monoclinic ordered Sn0.25Si0.75O2 (P2/m, No. 10)
functional: LDA
volume: 8.7 Å³/atom

PdIn2 (Fm-3m)
functional: PBEsol
volume: 21.4 Å³/atom

trigonal BaGeIrO6 (P312, No. 149)
functional: HSEsol
remark: not the ground state
volume: 14.2 Å³/atom

Ag4TiS4 (I-42m)
functional: PET-OMat-S (machine-learned potential)
volume: 22.5 Å³/atom

monoclinic Hg2MgS6Zn3 (Cm, No. 8)
functional: HSE06
volume: 22.3 Å³/atom

γ-InSe, [1-100] axis strained uniaxially by -1%
functional: HSE06+D3
volume: 29.9 Å³/atom

monoclinic InLuO7Si2 (C2, No. 5)
functional: r2SCAN
volume: 12.3 Å³/atom

gamma-FeSi2, biaxially strained by -1% in the (111) plane
functional: PBEsol
volume: 12.8 Å³/atom
expt.: unstrained FeSi2 (P4/mmm): volume = 12.47 Å³/atom (diffraction)